Simulation summary

tetragonal Cs3NbO8 in I-42m; PBEsol (remark: doubtful: two programs disagree under PBEsol); hole eff. mass (directional harmonic avg.): 4.745 m_0
CTe2 in P42/mnm; rev-vdW-DF2; hole eff. mass (directional harmonic avg.): 0.447 m_0
WMo2S6, sheet, biaxially strained in plane by +4.5%; r²SCAN; hole eff. mass (directional harmonic avg.): 1.619 m_0; strain energy per atom: 61.40 meV/atom; avg. in-plane σ2D (tension > 0): 6.843 N/m
monoclinic MgZnSnO4 in Cm; PBEsol (remark: doubtful); hole eff. mass (directional harmonic avg.): 1.865 m_0
TlC4O2F2 in P-1, -1.5% uniaxial strain along [010]; PBEsol (remark: doubtful); hole eff. mass (directional harmonic avg.): 2.848 m_0
cubic Tl2CaPbBr6 in Fm-3m; PBEsol; hole eff. mass (directional harmonic avg.): 0.917 m_0
monoclinic Sr2BiSbO4BrCl in Pm; WC; hole eff. mass (directional harmonic avg.): 1.524 m_0
monoclinic C12H12S4 in P2_1/c, P = 4 GPa; TASK; hole eff. mass (directional harmonic avg.): 0.627 m_0
orthorhombic C4H6I2N2Zn in Cmcm, P = 8 GPa; LDA (remark: doubtful); hole eff. mass (directional harmonic avg.): 0.582 m_0
rhombohedral Ca2SnI6 in R-3m; rev-vdW-DF2 (remark: doubtful); hole eff. mass (directional harmonic avg.): 1.970 m_0
monoclinic C4H4Cl2HgN2O in P2_1/c, P = 6 GPa; r²SCAN+rVV10; hole eff. mass (directional harmonic avg.): 4.555 m_0
rhombohedral Zn7S3Te4 in R3m; r²SCAN; hole eff. mass (directional harmonic avg.): 0.308 m_0
triclinic ordered BeAl0.5Ga0.5SiP3 in P1; r²SCAN; hole eff. mass (directional harmonic avg.): 0.393 m_0
tetragonal ordered K0.25Rb0.75LiTe in I4mm; N12 (remark: doubtful); hole eff. mass (directional harmonic avg.): 0.822 m_0
MgPb2ZnTe4 in P3m1; PBEsol (remark: doubtful); hole eff. mass (directional harmonic avg.): 0.427 m_0
monoclinic Na2SnSeTe in P2_1/m; PBEsol (remark: doubtful); hole eff. mass (directional harmonic avg.): 0.328 m_0
hexagonal tungsten(VI) oxide in P6/mmm, (11-20)-plane biaxial strain: -1%; r²SCAN (remark: doubtful); hole eff. mass (directional harmonic avg.): 1.818 m_0
Ag4TeO4S in P213, at 10 GPa; r²SCAN; hole eff. mass (directional harmonic avg.): 6.340 m_0
monoclinic Ga2F3 in C2/m; PBEsol (remark: doubtful); hole eff. mass (directional harmonic avg.): 2.135 m_0
C7H10O5 in P21, at 6 GPa; HSE06+D3(BJ) (remark: doubtful); hole eff. mass (directional harmonic avg.): 5.529 m_0
wolframite-type scandium tantalate in P2/c, uniaxial strain ∥ [010]: -2.4%; SCAN; hole eff. mass (directional harmonic avg.): 2.700 m_0
orthorhombic C2H6Br5SeTa in Cmc2_1; rVV10; hole eff. mass (directional harmonic avg.): 2.067 m_0
orthorhombic B6NP5 in Pmm2, (001)-plane biaxial strain: -3%; PBEsol; hole eff. mass (directional harmonic avg.): 0.334 m_0; median of the optical transition energies: 6.254 eV; strain energy per atom: 26.36 meV/atom; direction-averaged in-plane stress σip (positive for tension): -13.82 GPa
orthorhombic Na3BrI2 in Imm2, keeping the Ag3BrI2 lattice; PBEsol; hole eff. mass (directional harmonic avg.): 1.480 m_0
tetragonal potassium pentafluoromanganate(III) (K2MnF5) in P4/mmm; LDA+U (remark: not the ground state; doubtful); hole eff. mass (directional harmonic avg.): 1.445 m_0
monoclinic Se2S in P2_1, P = 2 GPa; MN15-L; hole eff. mass (directional harmonic avg.): 0.863 m_0
Pb5S2SeTe2 in I4mm, +1.6% biaxial strain in the (110) plane; r²SCAN; hole eff. mass (directional harmonic avg.): 0.344 m_0; strain energy per atom: 4.392 meV/atom; direction-averaged in-plane stress σip (positive for tension): 1.380 GPa
gittinsite (CaZrSi2O7); MS2 (remark: doubtful); hole eff. mass (directional harmonic avg.): 2.717 m_0
orthorhombic tungsten trisulfide (WS3) in Pbcn; rev-vdW-DF2; hole eff. mass (directional harmonic avg.): 1.936 m_0
monoclinic Li4CdN2 in C2/m, (0001) biaxial strain, ε∥ = +2.4%, ε⊥ = 0; r²SCAN+D4; hole eff. mass (directional harmonic avg.): 1.196 m_0; median of the optical transition energies: 4.081 eV; strain energy per atom: 5.740 meV/atom; direction-averaged in-plane stress σip (positive for tension): 3.377 GPa
rhombohedral tungsten disulfide; r²SCAN+D3(BJ); hole eff. mass (directional harmonic avg.): 0.640 m_0; vs measured: WS2 (single layer, P63/mmc): hole mass 0.39 m_e (monolayer, film, 300 K, parabolic fit of ARPES bands)
hexagonal tin carbide (SnC) in P6_3mc; TPSS; hole eff. mass (directional harmonic avg.): 0.179 m_0